Computed values

| compound | symmetry | system | method | remark | result | experiment |
|---|---|---|---|---|---|---|
| BaAlInSe2Te2 | Ama2 | - | PET-MAD-S 1.6 (machine-learned potential) | - | E$_{form}$ -1.20 eV/atom | - |
| Pt6Ge2Si | P-62m | - | DFT (PBEsol) | - | E$_{form}$ -0.49 eV/atom | - |
| CrCaF$_6$ | R$\bar{3}$ | - | DFT (PBEsol) | doubtful | unit-cell edge length a 5.577 Å | a = 5.336, c = 14.153 Å (diffraction) |
| ZnMgSrSi$_2$ | I$\bar{4}$m2 | with the lattice vectors of SrAgZnSi$_2$ | DFT (r2SCAN) | - | out-of-plane (c-axis) ρλ product 42.97 10⁻¹⁶ Ω m² | - |
| AlLa$_2$Mg | Fm$\bar{3}$m | with the lattice vectors of MgY$_2$Al | MS2 | - | DOS near E$_F$ (about ±0.2 eV) 0.684 states/eV per atom; mean Fermi speed 3.484 10⁵ m/s | - |
| Zn$_2$HgCdTe$_4$ | P$\bar{4}$2m | - | DFT (PBEsol) | - | E$_{form}$ -0.32 eV/atom | - |
| copper(I) dicyanamide | Cmcm | biaxially strained by -1% in the (001) plane | r2SCAN+D3(BJ) | - | V/N 12.6 Å3/atom | - |
| MgSc2SiO6 | R3 | - | RPA@r2SCAN | - | E$_{form}$ -3.38 eV/atom | - |
| Ag$_2$Ti | P4/nmm | - | DFT (PBEsol) | - | unit-cell edge length a 2.835 Å; lattice constant c 12.41 Å; density ρ 8.776 g/cm³; nearest-neighbor distance averaged over all atoms 2.812 Å | - |
| Ga$_2$Hg$_2$Cu$_2$TeS$_5$ | P1 | - | DFT (PBEsol) | - | E$_{form}$ -0.39 eV/atom | - |
| Mg2PtPd | I4/mmm | - | hybrid DFT (HSE06) | - | calculated VBM–CBM gap 0.00 eV | - |
| W$_2$GeC | P6$_3$/mmc | - | optB88-vdW | - | E$_{form}$ 0.15 eV/atom | - |
| HfAgScS$_4$ | Imma | - | DFT (r2SCAN) | - | average electron effective mass 0.35 m_e | - |
| ZnBeS$_2$ | P3m1 | - | DFT (PBEsol) | - | V/N 16.6 Å3/atom | - |
| K3NaCl4 | Cmmm | - | DFT (r2SCAN) | - | static ε$_r$ 5.7 | - |
| VWGeSi$_3$ | Cm | - | PET-OMAD-S (machine-learned potential) | - | V/N 13.4 Å3/atom | - |
| tetragonal bismuth(III) oxybromide | P4/nmm | - | DFT (PBEsol) | - | calculated VBM–CBM gap 2.11 eV | band gap = 2.8 eV (matlockite (PbFCl type), approximate) |
| Hf2GaBi3 | P-4m2 | -1.5% biaxial strain in the (001) plane | DFT (r2SCAN) | without LO-TO splitting | highest-frequency Γ mode without LO–TO splitting 181 cm^-1 | - |
| InRbGeBr$_6$ | P312 | - | LAK | doubtful: it relaxed to a cell whose proportions differ from the given one's by over 8% | average electron effective mass 0.69 m_e | - |
| AlSBr | Pmn21 | - | DFT-LDA | - | calculated VBM–CBM gap 2.44 eV | - |
| gamma-TiCu | P4/nmm | +1.2% biaxial strain in the (100) plane | DFT (PBEsol) | - | DOS near E$_F$ (about ±0.2 eV) 0.609 states/eV per atom; mean Fermi speed 3.927 10⁵ m/s; energy relative to the unstrained structure 2.284 meV per atom; average in-plane stress (tensile positive) 2.076 GPa | - |
| GaIn$_6$ScN$_8$ | P3m1 | - | HISS | - | calculated VBM–CBM gap 1.84 eV | - |
| HfZr3Cu2 | P4mm | - | HISS | - | V/N 19.4 Å3/atom | - |
| ZnCd$_2$SeTe$_2$ | P3m1 | - | Stillinger-Weber (force field) | without LO-TO splitting | highest-frequency Γ mode without LO–TO splitting 290 cm^-1 | - |
| GaAu$_2$Ca$_2$ | C2/m | - | DFT-LDA | - | DOS near E$_F$ (about ±0.4 eV) 0.499 states/eV per atom | - |
| InCdAgS$_3$ | Cm | - | DFT (r2SCAN) | - | average electron effective mass 0.13 m_e | - |
| Ti$_5$C$_2$N$_3$ | P$\bar{6}$m2 | - | HISS | - | DOS near E$_F$ (about ±0.2 eV) 0.342 states/eV per atom | - |
| AuAgSc | I4mm | - | PET-OMat-S (machine-learned potential) | without LO-TO splitting | highest-frequency Γ mode without LO–TO splitting 211 cm^-1 | - |
| Zr2VCN2 | Cm | - | DFT (PBEsol) | - | density ρ 6.735 g/cm³; nearest-neighbor distance averaged over all atoms 2.140 Å; unit-cell edge length a 7.693 Å; unit-cell parameter b 3.049 Å; lattice constant c 5.938 Å; conventional-cell β 104.6 deg | - |
| TiSi$_5$Mo$_2$Ru$_4$ | I4/mmm | - | rVV10 | doubtful: it includes the strain energy of another functional's geometry | Ti$_3$MoRu$_2$–Si$_3$MoRu$_2$ mixing energy (P4/mmm endmembers as reference) -68.82 meV per atom | - |
| Sc$_4$CaSrO$_8$ | F$\bar{4}$3m | biaxially strained by +2.25% in the (110) plane, cell otherwise fixed | DFT (PBEsol) | - | lowest zone-centre optic mode frequency (negative when imaginary) 147.8 cm^-1 | - |
| HfTi$_2$CN$_2$ | I4/mmm | - | optB88-vdW | - | V/N 10.6 Å3/atom | - |